Calculated properties

Formula, Space group, Case, Method, Remark, Result, experiment
tilasite (CaMgAsO₄F), -, "antimony substitutional on arsenic, 1 out of 4", DFT-HSE06, -, lattice constant a 6.788 Å; lattice constant b 9.016 Å; lattice constant c 7.192 Å; mean distance from the doped site to its 4 nearest neighbours 1.861 Å; change in volume per atom 2.369 %, -
orthorhombic Mg₅AgZn₂, "Fmmm, orthorhombic", -, DFT-r2SCAN, -, lattice constant a 9.976 Å; lattice constant b 9.976 Å; lattice constant c 12.46 Å, -
Ag3GeS4, Pmn21, -, DFT-r2SCAN, -, lattice constant a 7.787 Å; lattice constant b 6.887 Å; lattice constant c 6.659 Å; density 4.878 g/cm³; mean distance to the nearest neighbour 2.333 Å; shortest distance between two atoms 2.229 Å, -
LiAgGa2S4, I-42m, "Zn substituting for Ga, 1 in 8", DFT-r2SCAN, -, lattice constant a 5.261 Å; lattice constant c 11.87 Å; mean distance from the doped site to its 4 nearest neighbours 2.327 Å; change in volume per atom -0.100 %, -
orthorhombic Al₃BP₃As, "Pmm2, orthorhombic", "tin substitutional on phosphorus (next to 2 Al and 2 B), 1 out of 12", DFT-HSE06, -, lattice constant a 3.743 Å; lattice constant b 7.457 Å; lattice constant c 5.440 Å; mean distance from the doped site to its 4 nearest neighbours 2.489 Å; change in volume per atom 2.349 %, -
orthorhombic ordered SrGa₁.₅Al₂.₅, "C222, orthorhombic", "zinc substitutional on aluminum (site 2 of 4), 1 out of 15", DFT-r2SCAN, -, lattice constant a 6.226 Å; lattice constant b 6.228 Å; lattice constant c 11.03 Å; mean distance from the doped site to its 4 nearest neighbours 2.626 Å; change in volume per atom -0.692 %, -
Cu3Au-type TaIr₃, -, "copper substitutional on iridium, 1 out of 24", DFT-PBEsol, -, lattice constant a 3.879 Å; mean distance from the doped site to its 12 nearest neighbours 2.741 Å; change in volume per atom -0.343 %, -
tetragonal RbMg₄Bi₃, "P4/mmm, tetragonal", "potassium substitutional on rubidium, 1 out of 4", DFT-r2SCAN, -, lattice constant a 4.805 Å; lattice constant c 11.34 Å; mean distance from the doped site to its 20 nearest neighbours 4.374 Å; change in volume per atom -0.556 %, -
TaCoGe, Pnma, -, DFT-r2SCAN, -, lattice constant a 6.281 Å; lattice constant b 3.719 Å; lattice constant c 7.082 Å; density 12.55 g/cm³; mean distance to the nearest neighbour 2.436 Å; mean distance from Co to its 4 nearest neighbours 2.354 Å, -
SiO2, Ibam, "Sn substituting for Si (site 2 of 2), 1 in 12", DFT-HSE06, -, lattice constant a 5.111 Å; lattice constant b 10.99 Å; lattice constant c 9.065 Å; mean distance from the doped site to its 4 nearest neighbours 1.907 Å; change in volume per atom 3.932 %, -
hexagonal SrAuAs, "P-6m2, hexagonal", "mercury substitutional on gold (site 2 of 2), 1 out of 12", DFT-r2SCAN, -, lattice constant a 4.487 Å; lattice constant c 12.90 Å; mean distance from the doped site to its 3 nearest neighbours 2.706 Å; change in volume per atom 0.687 %, -
orthorhombic FeRhAs₂, "Pmn2₁, orthorhombic", -, DFT-r2SCAN, -, lattice constant a 3.517 Å; lattice constant b 5.428 Å; lattice constant c 6.024 Å; density 8.914 g/cm³; mean distance to the nearest neighbour 2.376 Å; mean distance from Fe to its 10 nearest neighbours 2.632 Å, -
orthorhombic BaCu₂Ga₅, "Immm, orthorhombic", "cobalt substitutional on copper, 1 out of 8", DFT-r2SCAN, -, lattice constant a 4.155 Å; lattice constant b 7.093 Å; lattice constant c 10.11 Å; mean distance from the doped site to its 7 nearest neighbours 2.439 Å; change in volume per atom -0.484 %, -
hexagonal LaAl₃Ge₂, "P6₃/mmc, hexagonal", -, DFT-r2SCAN, -, lattice constant a 4.562 Å; lattice constant c 13.37 Å, -
trigonal In₃SeF₇, "P3m1, trigonal", -, HSE06+D3, -, lattice constant a 6.856 Å; lattice constant c 5.768 Å; density 3.935 g/cm³; mean distance to the nearest neighbour 2.166 Å; mean spacing of the layers 5.768 Å, -
trigonal Mg₃Nb₆O₁₁, "P-3m1, trigonal", "zirconium substitutional on niobium, 1 out of 12", DFT-r2SCAN, -, lattice constant a 6.067 Å; lattice constant c 7.497 Å; mean distance from the doped site to its 5 nearest neighbours 2.158 Å; change in volume per atom 0.658 %, -
cubic Cr₄CoGaS₈, "F-43m, cubic", -, DFT-r2SCAN, -, lattice constant a 9.936 Å, -
Ag12CuIn3, P4/mmm, -, DFT-r2SCAN, -, lattice constant a 4.218 Å; lattice constant c 15.95 Å, -
LiRuO3, C2/m, -, DFT-PBEsol, -, lattice constant a 4.931 Å; lattice constant b 8.478 Å; lattice constant c 4.971 Å; β of the conventional cell 104.1 °, -
cubic FrK₂As, "Fm-3m, cubic", "barium substitutional on potassium, 1 out of 16", DFT-r2SCAN, "doubtful: the k-mesh, or the interpolation on it, may be too coarse", lattice constant a 8.408 Å; mean distance from the doped site to its 8 nearest neighbours 3.618 Å; change in volume per atom 1.171 %, -
orthorhombic Hf₂Zr₃Rh₃, "Immm, orthorhombic", -, DFT-r2SCAN, -, lattice constant a 3.401 Å; lattice constant b 4.729 Å; lattice constant c 18.54 Å; density 10.46 g/cm³; mean distance to the nearest neighbour 2.787 Å; shortest distance between two atoms 2.779 Å, -
HfZr3S8, R-3m, -, HSE06+D3, -, lattice constant a 7.304 Å; lattice constant c 18.38 Å; density 4.156 g/cm³; mean distance to the nearest neighbour 2.542 Å; mean spacing of the layers 6.127 Å, -
WO3, P4/nmm, -, DFT-PBEsol, -, lattice constant a 5.315 Å; lattice constant c 3.932 Å, "a = 5.303, c = 3.935 Å (diffraction)"
monoclinic Nb₂Te, "C2/m, monoclinic", -, DFT-r2SCAN, -, lattice constant a 14.71 Å; lattice constant b 3.561 Å; lattice constant c 9.593 Å; density 8.287 g/cm³; mean distance to the nearest neighbour 2.812 Å; β of the conventional cell 91.97 °, -